Computed values

PET-OMAD-S (machine-learned potential) predicts that HfMoN2 in P-6m2 has an incompressibility of 285 GPa.

GLLB-SC gives antifluorite Rb2Se (-1.2% biaxial strain in the (001) plane) (remark: doubtful) a harmonic mean of the directional hole effective masses of 3.108 m₀.

PBEsol gives B2 PdCu in Pm-3m (+1% uniaxial strain along [110]) a density ρ of 10.83 g/cc, a mean nearest-neighbour (NN) spacing of 2.562 Å, a shortest Cu–neighbor distance in the first coordination shell of 2.562 Å, a distance from Cu to its farthest first-shell neighbor of 2.573 Å and a mean lateral strain ε_lat of -0.369 %.

PBEsol gives TiCuAl2 in P4/mmm a volume of 14.3 Å3/atom.

MS2 gives half-Heusler ZrNiGe in F-43m an average electron effective mass of 0.66 m₀.

WC gives OsO2 in P42/mnm a mean density of states in a window of roughly ±0.2 eV centred on EF of 0.467 states/eV per atom.

In experiments on unstrained CaSe (NaCl structure, Fm-3m), the band gap is 3.85 eV (2 K, indirect, X-Gamma). GW (G0W0@PBEsol) predicts that B1 CaSe (+2% biaxial strain in the (001) plane, other dimensions held) has a calculated VBM–CBM gap of 3.64 eV.

LDA predicts that LaAuGe in P63mc (-0.75% biaxial strain in the (0001) plane) (remark: doubtful) has a mean density of states in a window of roughly ±0.2 eV centred on EF of 0.207 states/eV per atom.

PET-OMAD-S (machine-learned potential) predicts that B2 MgAg in Pm-3m (at 10 GPa) (remark: without LO-TO splitting) has a highest phonon wavenumber at q = 0 (without LO–TO splitting) of 260 cm-1.

r2SCAN predicts that ZnLa in Pm-3m (on the lattice of MgLa) has an incompressibility of 23 GPa.

SevenNet-0 (machine-learned potential) gives HfNbB2 in R-3m a G_VRH of 85.83 GPa, an aggregate Young's modulus Y (VRH) of 229.5 GPa, an elastic modulus C11 of 349.5 GPa, an elastic modulus C12 of 157.7 GPa, an elastic modulus C13 of 202.1 GPa and an elastic modulus C33 of 286.7 GPa.

LDA predicts that ZrPtGe in F-43m has an average electron effective mass of 1.13 m₀.

PBEsol predicts that TiWAl2 in P4/mmm (on the lattice of TiCuAl2) (remark: doubtful) has a ⟨vF⟩ of 3.262 10⁵ m/s.

PET-OMAD-S (machine-learned potential) predicts that rock salt ScSb has a polycrystalline longitudinal sound velocity of 4.534 km s⁻¹, a transverse wave speed cT in a polycrystalline solid of 2.533 km s⁻¹ and a θD from elastic constants of 289.4 K.

r2SCAN predicts that PdS in P63/mmc (on the lattice of NiS) has a (ρλ)_ab of 19.34 10⁻¹⁶ Ω m² and a ρ0 × λ (∥ c) of 7.702 10⁻¹⁶ Ω m².

LDA gives 2H-SnS2 in P-3m1 (+0.75% biaxial strain in the (0001) plane) an average electron effective mass of 0.35 m₀.

r2SCAN predicts that TaPt2Al in P4/mmm has a θD from elastic constants of 264.8 K.

PBEsol predicts that Cr3Si-type Nb3Sb (remark: doubtful) has a mean density of states in a window of roughly ±0.2 eV centred on EF of 0.484 states/eV per atom.

PET-MAD-S 1.6 (machine-learned potential) predicts that AgSb in P-6m2 has a volume of 22.9 Å3/atom.

In experiments on Si (Fd-3m) at ambient pressure, the shear modulus is 66.2 GPa, the Young's modulus is 179 GPa and the C12 is 63.5 GPa (single crystal, Debye-Sears effect). In experiments on Si (cubic, Fd-3m) at ambient pressure, the C44 is 79.62 GPa (single crystal, 298 K). In experiments on Si (diamond cubic, Fd-3m) at ambient pressure, the C11 is 165.7 GPa (single crystal, 300 K, picosecond acoustics phonon imaging). PBE gives Si (at 4 GPa) a G_VRH of 64.04 GPa, an aggregate Young's modulus Y (VRH) of 159.8 GPa, an elastic modulus C11 of 170.0 GPa, an elastic modulus C12 of 73.50 GPa and an elastic modulus C44 of 77.39 GPa.

PBEsol predicts that LaIn2 in P63/mmc has a volume of 27.1 Å3/atom.

PET-OMAD-S (machine-learned potential) predicts that anti-CdCl2-type Cs2O in R-3m (at 1.5 GPa) (remark: without LO-TO splitting) has a highest phonon wavenumber at q = 0 (without LO–TO splitting) of 287 cm-1.

PBE predicts that Zr2VCN2 in I4mm (remark: doubtful: it includes the strain energy of another functional's geometry) has a ΔEf of -1.14 eV per atom.

PBEsol predicts that ordered Hf0.5Zr0.5C in P4/mmm has a volume of 12.5 Å3/atom.